First-principles data

crystal  symmetry  system  method  remark  computed bandgap energy [eV]  experiment
O'3-NaNiO2  C2/m  (100) surface, 5.0 Å film  DFT-PBEsol  -  0.23  -
Ga$_{6}$Te$_{3}$SeS$_{2}$  -  sheet  HSE06@PBE  doubtful: the step to a band edge, which was taken from another method's bands, may not hold here  2.25  -
NiAs-type TiS  -  -  DFT (LDA)  -  0.00  -
Ca$_{2}$ZrHfO$_{6}$  R3m  -  DFT-PBEsol  -  3.71  -
Sr$_{2}$TiSnO$_{6}$  Fm$\bar{3}$m  -  PBE0  -  5.62  -
1T-SnSe$_{2}$  -  sheet, 3 layers  PBE+D3  -  0.64  bulk SnSe2 (CdI2 type (C6), P-3m1): band gap = 1.0 eV (indirect)
δ′-Ti$_{2}$N  I4$_{1}$/amd  (110) slab, 7.3 Å film  DFT-PBEsol  -  0.00  -
HoN  Fm-3m  (001) surface, 4.8 Å film  DFT (LDA)  -  0.00  HoN (Fm-3m): smallest direct gap = 1.48 eV (film, optical spectroscopy)
rutile TiO$_{2}$  -  (100) slab, 6.9 Å film  DFT-HSE06  -  3.68  bulk TiO2 (rutile, P42/mnm): band gap = 3.05 eV (298 K)
AlGa$_{2}$N$_{3}$  Imm2  (100) slab, 9.5 Å film  HSE06@PBE  -  3.24  AlGa2N3 (alloy, P63mc): band gap = 4.09 eV (film, photoluminescence peak)
PdAuIn$_{4}$Sb$_{4}$  C222  (010) slab, 5.9 Å film  DFT (LDA)  -  0.00  -
Cd4S3Se  Amm2  -  r²SCANh  -  1.81  -
BiSbS2Br2  Pmn21  -  PBE+D4  -  1.68  -
Cr  Im-3m  (110) surface, 4.0 Å film  optB88-vdW  doubtful  0.00  bulk Cr (Im-3m): band gap = 0 eV (a metal, no gap)
ordered Si$_{0.5}$Ge$_{0.5}$  P$\bar{6}$m2  (11$\bar{2}$0) slab, 5.9 Å film, hydrogen-capped  DFT-r2SCAN  -  2.21  Si0.5Ge0.5 (alloy, amorphous): optical gap = 1.43 eV (film, hydrogenated a-Si,Ge:H, about 50 at.% Ge, magnetron sputtered, Tauc plot)
zinc-blende GaAs  F$\bar{4}$3m  -  HSE03  -  1.11  band gap = 1.42 eV (300 K, bulk)